First-principles data

According to PET-OMat-S (machine-learned potential), MoRuSi (space group P-6m2) has a cell volume per atom of 14.1 A^3/atom.
According to HSE06, AgMgAs (space group P4/nmm) has a cell volume per atom of 19.1 A^3/atom. In experiments on AgMgAs (F-43m), the volume is 20.25 Å³/atom (diffraction).
At the MACE-MPA-0 (machine-learned potential) level, LiHg2InS4 (space group I-4) shows a cell volume per atom of 25.1 A^3/atom.
At the PBEsol level, Ru2SiGe (space group Fm-3m) ((1,1) superlattice) shows a cell volume per atom of 12.9 A^3/atom.
At the HSE06 level, NaCuMnTe2 (space group P3m1) shows a cell volume per atom of 26.4 A^3/atom.
At the vdW-DF-cx level, α-PbO2-type SnO2 (space group Pbcn) shows a cell volume per atom of 12.3 A^3/atom. When SnO2 (P42/mnm) is measured, the volume is 11.92 Å³/atom (diffraction).
According to r2SCAN+SOC, WBC (space group P2/m) ((1,1) superlattice) has a cell volume per atom of 9.0 A^3/atom.
At the PET-MAD-S 1.6 (machine-learned potential) level, MoSe2F (space group R-3m) shows a cell volume per atom of 19.3 A^3/atom.